1. Al<sub>11</sub>Tc<sub>4</sub> (space group P-1): r²SCAN net magnetic moment μ 0.0 μB/atom
2. Be<sub>6</sub>CN<sub>3</sub> (space group R-3m): r²SCAN ρ 2.58 g cm⁻³, decomposition energy (negative if stable) 199 meV/atom, cohesion energy 5.26 eV atom⁻¹, density of states at the Fermi level 0.19 per eV per atom
3. CsCr2F6 (space group C2): PBE+U net magnetic moment μ 0.0 μB/atom
4. Sr2Co2O5 (space group Amm2): HSE06 enthalpy of formation -2.0 eV atom⁻¹
5. B<sub>3</sub>Re<sub>2</sub> (space group R3m): r²SCAN B<sub>0</sub> 354 GPa
6. BCuK<sub>2</sub>N<sub>2</sub> (space group I4/mmm): r²SCAN ρ 2.83 g cm⁻³, decomposition energy (negative if stable) 80 meV/atom, cohesion energy 4.02 eV atom⁻¹
7. orthorhombic MgN<sub>2</sub>Si (space group Pna2<sub>1</sub>): evGW0 from r²SCAN minimum vertical QP gap in eigenvalue-only self-consistent GW with fixed W (evGW0) 6.94 eV; vs experiment: MgN2Si (Pna21): smallest direct gap 6.35 eV (film, optical transmittance)
8. Cl<sub>2</sub>Zr (space group P-1): r²SCAN+rVV10 enthalpy of formation -2.0 eV atom⁻¹; vs experiment: Cl2Zr (phase not stated): formation enthalpy -120 kcal/mol (single crystal, 298.15 K)
9. SrZnBiH (space group P3m1): HSE06 computed minimum direct band gap 1.11 eV
10. Li<sub>2</sub>O<sub>4</sub>Zn<sub>3</sub> (space group P-4m2): r²SCAN computed minimum direct band gap 1.65 eV
11. barium monoferrite (BaFe2S4) (space group I4/m): r²SCAN+rVV10 shear modulus 19 GPa, Young's modulus E 49 GPa
12. Cl<sub>3</sub>I (space group P-1): HSE06 computed minimum direct band gap 3.12 eV